Calculated properties

Calculations on Zr₂CTe (#194) with SevenNet-0 (machine-learned potential) yield an atomic volume of 18.5 Å³/atom.
With PBEsol, we obtain for paraelectric hexagonal YMnO₃ (#194) (spins ferromagnetic) an atomic volume of 12.3 Å³/atom. Experimentally, YMnO3 (P63cm) has a volume of 12.49 Å³/atom (diffraction).
Calculations on Ge₃Si₅ (#6) (-0.8% uniaxial strain along [100]) with PET-OMat-S (machine-learned potential) yield an atomic volume of 21.4 Å³/atom.
With PBE, we obtain for SnSi₃Ge₄ (#8) an atomic volume of 23.8 Å³/atom.
Calculations on Sr2ZrTiO6 (Amm2) with r2SCAN yield an atomic volume of 13.3 Å³/atom.
Calculations on WSSe (#44) with GFN1-xTB (tight binding) yield an atomic volume of 17.9 Å³/atom.
Calculations on MgNiFe₄O₈ (#160) (-2.4% biaxial strain in the (0001) plane) with r2SCAN (remark: not the ground state) yield an atomic volume of 10.4 Å³/atom.
With EAM (force field), we obtain for FePtNi6 (P4/mmm) (+3% uniaxial strain along [110]) an atomic volume of 11.3 Å³/atom.
With GFN1-xTB (tight binding), we obtain for VN (#194) (+0.5% biaxial strain in the (0001) plane) an atomic volume of 7.8 Å³/atom. As measured, unstrained VN (Fm-3m) has a volume of 8.82 Å³/atom (293 K, diffraction).
Calculations on cubic SrSnO3 (Pm-3m) with PBE yield an atomic volume of 13.9 Å³/atom. Measurements on SrSnO3 (Pnma) find a volume of 13.13 Å³/atom (diffraction).
Calculations on Cd₂MnO₄ (#69) (at 7.5 GPa) with PBEsol yield an atomic volume of 10.8 Å³/atom.
With PBE, we obtain for Sr2AlSbO6 (Fm-3m) (at 15 GPa) an atomic volume of 11.2 Å³/atom.
Calculations on NiPd (#164) (-2.25% uniaxial strain along [1-100]) with PBE yield an atomic volume of 13.3 Å³/atom.
Calculations on VSe (#194) with PBE (remark: not the ground state) yield an atomic volume of 17.8 Å³/atom. Measurements on it find a volume of 16.59 Å³/atom (diffraction).
Calculations on spinel Y2CdS4 (Fd-3m) (-0.5% biaxial strain in the (001) plane) with LDA yield an atomic volume of 23.8 Å³/atom.
Calculations on Pb3S2Se (P-3m1) with PBEsol yield an atomic volume of 26.6 Å³/atom.
Calculations on cubic Laves phase TiCo₂ (-3% uniaxial strain along [001]) with PBEsol yield an atomic volume of 11.7 Å³/atom. Experiment gives unstrained TiCo2 (Fd-3m) a volume of 12.55 Å³/atom (diffraction).
Calculations on Cd2MgSe3 (P3m1) with LDA yield an atomic volume of 26.5 Å³/atom.
Calculations on MgZn₂O₃ (#8) (-0.75% biaxial strain in the (001) plane) with PET-OMAD-S (machine-learned potential) yield an atomic volume of 11.8 Å³/atom.
With PET-OMat-S (machine-learned potential), we obtain for Cd7ZnS4Te4 (R3m) an atomic volume of 30.2 Å³/atom.
Calculations on Cu₂InGaSe₄ (#82) (+3% biaxial strain in the (100) plane) with CHGNet 0.3.0 (machine-learned potential) yield an atomic volume of 24.1 Å³/atom.
With PBE, we obtain for RbAlH₄ (#119) an atomic volume of 18.0 Å³/atom.
With SevenNet-0 (machine-learned potential), we obtain for LiZnNbO4 (P4122) (+0.5% biaxial strain in the (100) plane) an atomic volume of 11.6 Å³/atom. Measurements on unstrained LiZnNbO4 (P4122) find a volume of 11.07 Å³/atom (293 K, diffraction).
Calculations on BeIBr (#46) (-1.2% biaxial strain in the (001) plane) with PBE+D3(BJ) yield an atomic volume of 30.0 Å³/atom.